LaF3(0001), reaction La(NMe2)2* + F* → La vacancy + LaF(NMe2)2(g) at a top La atom (originally bonded to 9 F), 1.33 nm² cell | r²SCAN+rVV10 (remark: not checked against measurements; a state may be metastable) | desorption energy of the etch product: 5.78 eV
HfZrO4 (Cmmm), interstitial W | DD-RSH-CAM (remark: a lower state may be missing; spin-orbit coupling matters here, and is left out; less sure for a partly filled d or f shell; an unsure finite-size correction; this method missed its lab check) | transition level above valence band (+6/+5): 2.91 eV | transition level below conduction band (+6/+5): 3.54 eV
otherwise clean GaAs(001)-c(4×4)β, reaction Cl* → Cl(g) (desorption of a radical) at a surface As atom, a neighbouring As bears nothing, the dimer is the middle one of its block, 1.28 nm² cell | HSE06-D3(BJ)//r²SCAN+rVV10 (remark: not checked against measurements; the surface rearranged as it relaxed) | desorption energy: 1.92 eV
gas-phase ligand exchange Al(CH3)2Cl + Al(CH3)2Cl → Al(CH3)Cl2 + Al(CH3)3 | collision-limit rate theory on PBE0-D3(BJ)//ωB97X-D3(BJ) (remark: not checked against measurements; no saddle was found, and the real rate may be far lower) | log10 of an upper bound on the rate constant in cm³ molecule⁻¹ s⁻¹ (100 °C, high-pressure limit): -12.5 | log10 of an upper bound on the rate constant in cm³ molecule⁻¹ s⁻¹ (200 °C, high-pressure limit): -11.9 | log10 of an upper bound on the rate constant in cm³ molecule⁻¹ s⁻¹ (300 °C, high-pressure limit): -11.5 | log10 of an upper bound on the rate constant in cm³ molecule⁻¹ s⁻¹ (400 °C, high-pressure limit): -11.2
clean surface of InGaZnO4 in the amorphous phase, surface Ga atom (bonded to 3 O, and to C of the adsorbate; 0.8 Å below the adsorbate-free surface's top heavy atom) beside the adsorbed product of the step AlMe2* → AlMe* + Me* (earlier: AlMe3 monomer dissociates at its bond to Me), coverage 0.86 per nm² | HSE06 ΔSCF on r²SCAN+rVV10 geometries (remark: its lab check passed, but had no case like this; one small patch, and a learned potential made the glass; its calibration, in a metal, may not carry over; the product may have lower forms) | core-level Ga 2p3/2 binding energy (from the vacuum level of the adsorbate-free surface, calibrated to one measured line): 1123.14 eV
an isolated pair of neutral He and Xe atoms, lowest electronic state found, relative to the separate atoms | scalar-relativistic MP2 (remark: the same calculation in r2SCAN missed its lab check on noble gases' repulsion below 80 eV) | interaction energy (1 Å apart): 33.11 eV | interaction energy (1.1 Å apart): 24.15 eV | interaction energy (1.2 Å apart): 17.99 eV | interaction energy (1.3 Å apart): 13.51 eV | interaction energy (1.4 Å apart): 10.14 eV | interaction energy (1.5 Å apart): 7.587 eV
H-covered Si(001)-2×1 with unrebonded SB steps, reaction SiH2(g) + H* → SiH3* (insertion in a surface bond) at a surface Si atom at a step's edge, 4.73 nm² cell | HSE06-D3(BJ)//r²SCAN+rVV10 (remark: not checked against measurements; a structure isn't fully relaxed) | adsorption energy before reaction (negative if bound): -1.26 eV | reaction energy (from the separated reactants to the product): -2.91 eV
the reaction Al(N(CH3)2)Cl* → AlCl* + N(CH3)2* on Al-terminated Al3Ti(110) | r²SCAN+rVV10//rev-vdW-DF2 (remark: the same calculation in rev-vdW-DF2 missed its lab check) | activation barrier from the adsorbed reactant: 1.05 eV
lanthanum-doped wurtzite AlN (25% of cation sites), stress-free, one quasi-random Al36La12N48 cell, lowest unconstrained path found for polarization reversal in 48 formula units | r2SCAN (remark: not checked against measurements) | switching barrier: 48.7 meV per formula unit
c-In2O3, Ge_{In}–F_{i} center, charge +1, spin 1/2, on the In site with 6 O at a mean 2.18 Å, about C1 symmetry, nucleus: Ge with 6 O at 1.86 to 2.00 Å, part of the defect, 1.89 Å from the atom with the most spin | PBEsol on HSE06 geometries (remark: a lower, rearranged state exists; the isotropic part lacks core polarization) | isotropic ⁷³Ge hyperfine coupling a: 13.0 MHz | axial ⁷³Ge hyperfine coupling b (A∥ = a + 2b): 0.24 MHz
an isolated pair of neutral Pd and Hf atoms, lowest electronic state found, spin-unrestricted | scalar-relativistic ωB97M-V (remark: unlike r2SCAN's) | net number of unpaired spins (0.6 Å apart): 2
hexagonal Ti2AlC (P6_3/mmc, hexagonal), vacancy-assisted Si migration, on Al's site, paired with a vacancy of Al | optB86b-vdW on r²SCAN geometries (remark: the same calculation in r2SCAN missed its lab check; diffusion in real samples may be far faster) | activation energy of diffusion with equilibrium vacancies (against bulk Al): 3.75 eV
rutile SnO2, point defect In_{Sn}, charge -1, no free-carrier scattering, 1e20 defects/cm³, 300 K, relaxation-time approximation | r²SCAN + T-matrix and Boltzmann transport (remark: this method missed its lab check on dopants that give free carriers; the defect's scattering is probably a little low) | phonon frequency (below which 50% of the heat is carried): 2.9 THz | phonon mean free path (below which 50% of the heat is carried): 81 nm
amorphous In-Ga oxide (In:Ga = 3:1), O atom (bonded to 4 In; 3.34 Å from the defect) at an O vacancy (charge +2; the missing O was bonded to 2 In and 1 Ga; nearest metals In at 2.5 Å, In at 2.6 Å, Ga at 2.9 Å, Ga at 3.1 Å and In at 3.5 Å) | HSE06 on r²SCAN geometries (remark: such values missed their lab check; a learned potential made the glass) | quadrupole coupling C_Q of ¹⁷O: -2.18 MHz
Ge(100)-(2×1) with one OH and one H on each dimer (OH all on the same side of the row) and adsorbed ZrCl4, coverage 0.78 per nm², intact | RPBE-D3//r²SCAN+rVV10 (remark: not checked against measurements; at best metastable, as a reacted form is lower in r2SCAN+rVV10) | adsorption energy (negative if bound): -1.21 eV
β-Si3N4(0001) terminated with 6.0 NH2 and 6.0 NH groups per nm², reaction N-SiH3* + NH2 → N-SiH2* + NH3 (hydrogen abstraction by a radical; following N-H* + SiH3(NiPr2) → N-SiH3* + HNiPr2; the grafted Si is bonded to one NH of the surface), 1.50 nm² cell | r²SCAN+rVV10 (remark: no other adsorption site was searched) | zero-point correction to the adsorption energy before reaction: 0.05 eV
gas-phase dissociative electron attachment e⁻ + PdCl2(PMe3) → PdCl(PMe3) + Cl⁻ | r²SCAN-D4//ωB97X-D3(BJ) (remark: not checked against measurements) | thermochemical threshold energy at 0 K: -0.03 eV
zinc blende SiC, point defect F_{C}, charge +1, F relaxed off the site, no free-carrier scattering, 1e20 defects/cm³ | r²SCAN + T-matrix and Boltzmann transport (remark: this method missed its lab check on dopants that give free carriers; the defect's scattering is probably a little low; its structure depends on the supercell's size) | mean phonon-defect scattering rate (2 THz): 0.50 ns⁻¹ | mean phonon-defect scattering rate (3 THz): 3.8 ns⁻¹ | mean phonon-defect scattering rate (4 THz): 25 ns⁻¹ | mean phonon-defect scattering rate (6 THz): 300 ns⁻¹ | mean phonon-defect scattering rate (8 THz): 130 ns⁻¹ | mean phonon-defect scattering rate (12 THz): 110 ns⁻¹
gas-phase addition of H2 to MoOCl3 to form MoH(OH)Cl3 | ωB97M-V//ωB97X-D3(BJ) | Eckart tunneling factor at the highest transition state (100 °C): 6.4 | Eckart tunneling factor at the highest transition state (200 °C): 2.7 | Eckart tunneling factor at the highest transition state (300 °C): 1.9 | Eckart tunneling factor at the highest transition state (400 °C): 1.6
unsupported w-AlN(10-10) film (P6_3mc, 6 cation layers), 2×1 cell, with 2 H2O taken up on each face per 31 Å² cell | LDA on r²SCAN+rVV10 geometries (remark: the same calculation in r2SCAN+rVV10 missed its lab check) | surface energy (mean of both faces, relative to the crystal and free H2O at 0 K): -1.07 J/m2 | energy change from the bare film (per H2O taken up, negative if favorable): -3.400 eV
reaction Ru(cyclo[CCHCHCHCHCH])(chd)* → Ru(chd)* + cyclo[CCHCHCHCHCH]* on Ru(0001) precovered with 7.5 CO per nm², 1.59 nm² cell, chd: 1,3-cyclohexadiene | RPBE//rev-vdW-DF2 (remark: this method puts whole depositions too far uphill) | reaction energy (each species adsorbed separately): 0.28 eV
a-InZnO (In:Zn = 1:3), Zn atom (bonded to 3 O and 1 H; to 4 O without the defect; 1.79 Å from the defect) at an O vacancy holding one H (charge +1; as H on metal; the missing O was bonded to 1 In and 3 Zn; nearest metals Zn at 1.9 Å, Zn at 2.0 Å, In at 2.3 Å, Zn at 2.4 Å and Zn at 3.1 Å) | HSE06 on r²SCAN geometries (remark: such values missed their lab check; a learned potential made the glass) | quadrupole coupling C_Q of ⁶⁷Zn: 23.0 MHz
In-Ga-Zn oxide (amorphous, 5:1:6 metal atomic ratio), O atom (bonded to 1 In and 3 Zn at 1.95 to 2.14 Å), defect-free, quenched sample 4 | HSE06 on r²SCAN geometries (remark: such values missed their lab check; a learned potential made the glass) | quadrupole coupling C_Q of ¹⁷O: -2.62 MHz
ε-ZrH2 | PBEsol | lattice constant a: 3.514 Å | lattice constant c: 4.341 Å; vs expt.: a = 3.495, c = 4.463 Å (diffraction)